crystal	symmetry	functional	mean atomic volume [Å^3/atom]	experiment
La₃GeN	P4/mmm	DFT-r2SCAN	24.7	-
Mg2Ag	Imma	DFT-r2SCAN	19.4	-
ytterbium platinum germanide Yb₂PtGe₆	Amm2	DFT-r2SCAN	20.2	-
RbLaV2O6	P4/mmm	r2SCAN+U	15.2	-
cesium rubidium calcium silicide CsRbCaSi₄	P2₁/m	DFT-r2SCAN	31.0	-
copper ruthenium oxide Cu₃Ru₄O₁₂	Cmmm	DFT-r2SCAN	11.1	-
chromium tantalum oxide Cr₂TaO₆	P4₂/mnm	r2SCAN+U	10.4	-
MoF3	Pnma	DFT-r2SCAN	14.1	MoF3 (Pm-3m): volume = 14.81 Å³/atom (diffraction)
Sr2Pt13Au4	C2/m	DFT-r2SCAN	17.9	-
NaLiFe2F6	Pc	DFT-r2SCAN	11.6	-
antiperovskite Mg3AsN	Pm-3m	r2SCAN+rVV10	14.8	-
fayalite (iron orthosilicate)	-	DFT-r2SCAN	10.8	volume = 10.97 Å³/atom (293 K, diffraction)